Calculated properties

At the DFT (r2SCAN) level, Y$_5$Ge$_2$B$_8$ (space group P4/mbm) shows a number of electrons in occupied 4d states per Y atom of 2.0, an occupied Y 4d band center relative to the Fermi level of -2.85 eV, a number of electrons in occupied 4s states per Ge atom of 1.3, an occupied Ge 4s band center relative to the Fermi level of -8.61 eV, a number of electrons in occupied 4p states per Ge atom of 3.1 and an occupied Ge 4p band center relative to the Fermi level of -2.38 eV.

According to DFT (r2SCAN), cubic double perovskite Ba$_2$MgWO$_6$ has a compression modulus of 136 GPa. When it is measured, the bulk modulus is 137 GPa (powder, high-pressure equation of state).

According to DFT (r2SCAN), Ca2PtIn (space group Amm2) has a number of electrons in occupied 5d states per Pt atom of 9.4, an occupied Pt 5d band center relative to the Fermi level of -2.87 eV, a number of electrons in occupied 5s states per In atom of 1.6, an occupied In 5s band center relative to the Fermi level of -5.67 eV, a number of electrons in occupied 5p states per In atom of 2.9 and an occupied In 5p band center relative to the Fermi level of -2.04 eV.

At the DFT (r2SCAN) level, EuIrAl$_4$Si$_2$ (space group P4/mmm) shows a color coordinate L* of 75, a colour parameter a* of -1, a b* (CIELAB color) of 1 and a C* of 1.